Computed values

Ca3OSi [No. 74] | r2SCAN | atomic volume: 20.9 Å^3/atom [experiment: Ca3OSi (Pnma): volume 20.98 Å³/atom (diffraction)]